First-principles data

Calculations on lutetium manganese carbide (Lu5Mn6C9) (space group I-43m, no. 217) with DFT-r2SCAN yield a magnetic moment of 0.0 μ_B/atom.
Calculations on iron gallium chloride (FeGaCl6) (space group P2/c, no. 13) with r²SCAN+U yield a volume of 30 Å³/atom.
With r²SCAN+U+rVV10, we obtain for CsMnCl3 (space group P63/mmc) a site magnetic moment (max.) of 4.47 μB, a μ_0M_s of 0.00 T and an energy change from FM to the most stable non-FM ordering of -30 meV per magnetic atom.
With r²SCAN+rVV10, we obtain for Pd2SeCl2 (space group Imm2) a volume of 21 Å³/atom.
Calculations on SrMnFe3As3 (space group P4/nmm) with DFT-PBE yield a density of 6.66 g/cm³, a formation energy with respect to competing phases of 48 meV per atom, a cohesive energy Ec of 4.02 eV/atom and an electronic density of states at the Fermi level N(EF) of 0.81 per eV per atom.
With r²SCAN+U, we obtain for Fe2O(AsO4) (space group C2/c, no. 15) a largest altermagnetic band splitting of 0.36 eV and an average altermagnetic spin splitting of 0.090 eV.
Calculations on Li2CoGeS4 (space group Pc, no. 7) with DFT-r2SCAN yield a volume of 20 Å³/atom.
Experimentally, LiBO2 (P21/c) has an optical gap of 7.56 eV (vacuum-UV transmission cutoff). Calculations on LiBO2 (space group P3121, no. 152) with DFT-r2SCAN yield a theoretical Eg (direct) of 9.51 eV.
With PBE+U, we obtain for cesium nickel oxide (CsNiO2) (space group C2/m, no. 12) (remark: without LO-TO splitting) a maximum zone-center phonon frequency (no LO-TO splitting) of 655 cm^-1.
Calculations on (S4)(BBr4)2 (space group P-1, no. 2) with r²SCAN+D4 yield a volume of 28 Å³/atom.
With DFT-r2SCAN, we obtain for chromium rhenium oxide (CrReO6) (space group P1, no. 1) an enthalpy of formation of -1.7 eV/atom.
With DFT-r2SCAN, we obtain for the Na-Li-Pb compound NaLi2Pb (space group Fm-3m, no. 225) a density of 4.76 g/cm³, a formation energy with respect to competing phases of 13 meV per atom, a cohesive energy Ec of 2.09 eV/atom and an electronic density of states at the Fermi level N(EF) of 0.41 per eV per atom.
Calculations on lithium iron oxide (LiFe3O5) (space group P21, no. 4) with r²SCAN+U yield a magnetic moment of 0.0 μ_B/atom.
Calculations on the Y-Pd-Tl compound YPd6Tl (space group Fm-3m, no. 225) with DFT-r2SCAN yield a bulk elastic modulus of 142 GPa.
With DFT-r2SCAN, we obtain for PbHgF8 (space group C2/m) an enthalpy of formation of -1.5 eV/atom.
With r²SCAN+U, we obtain for cobalt titanium oxide (CoTi2O5) (space group Cmcm, no. 63) a density of 4.24 g/cm³ and a formation energy with respect to competing phases of -5 meV per atom.
Calculations on francium lanthanum sulfide (FrLaS2) (space group R-3m, no. 166) with DFT-HSE06 yield a theoretical Eg (direct) of 3.45 eV.
With DFT-r2SCAN, we obtain for rhenium ruthenium boride (ReRu2B3) (space group I41md, no. 109) a shear elastic modulus of 203 GPa and a Young's modulus (Y) of 507 GPa.
With DFT-r2SCAN, we obtain for the Hf-Pt-Zn compound HfPt2Zn (space group Fm-3m, no. 225) a volume of 16 Å³/atom.
Calculations on manganese aluminum boride (MnAlB) (space group Cmcm, no. 63) with DFT-r2SCAN yield an enthalpy of formation of -0.3 eV/atom.
Calculations on titanium iron telluride (Ti5FeTe2) (space group I4/mcm, no. 140) with DFT-PBE yield an enthalpy of formation of -0.4 eV/atom.
Calculations on cesium lutetium tin sulfide (CsLuSnS4) (space group P21, no. 4) with r²SCAN+rVV10 yield a density of 4.66 g/cm³, a formation energy with respect to competing phases of 45 meV per atom and a cohesive energy Ec of 4.43 eV/atom.
With DFT-r2SCAN, we obtain for potassium palladium arsenide (K2PdAs2) (space group Cmcm, no. 63) a volume of 29 Å³/atom.
With DFT-r2SCAN, we obtain for the K-Pt-Cu compound KPt2Cu3 (space group P6/mmm, no. 191) a magnetic moment of 0.0 μ_B/atom.
With DFT-r2SCAN, we obtain for lithium lanthanum oxide (LiLaO2) (space group P3m1, no. 156) a density of 4.72 g/cm³, a formation energy with respect to competing phases of 151 meV per atom and a cohesive energy Ec of 5.69 eV/atom.
Calculations on barium tantalum molybdenum oxide (Ba2TaMoO6) (space group Fm-3m, no. 225) with DFT-HSE06 yield an enthalpy of formation of -2.8 eV/atom.
Calculations on lithium calcium arsenide (LiCaAs) (space group Pnma, no. 62) with DFT-HSE06 yield a theoretical energy band gap of 1.8 eV.
With DFT-r2SCAN, we obtain for TmIr3B2 (space group P6/mmm) (remark: 4f moments left out) a magnetic moment of 0.0 μ_B/atom.
With DFT-HSE06, we obtain for cubic perovskite RbPbF3 (space group Pm-3m, no. 221) a theoretical energy band gap of 3.9 eV.
Calculations on Th(SO4)F2 (space group P4/n, no. 85) (shells: F 2p O 2p) with PBE-1/2 on F 2p and O 2p yield an excess of the least direct gap over the band gap in PBE-1/2 on F 2p and O 2p of 0.00 eV.
With r²SCAN+U+rVV10, we obtain for cesium manganese chloride (Cs2MnCl4) (space group I4/mmm, no. 139) a theoretical energy band gap of 4.7 eV.
Calculations on barium platinum fluoride (BaPtF5) (space group P-1, no. 2) with DFT-r2SCAN yield a volume of 16 Å³/atom.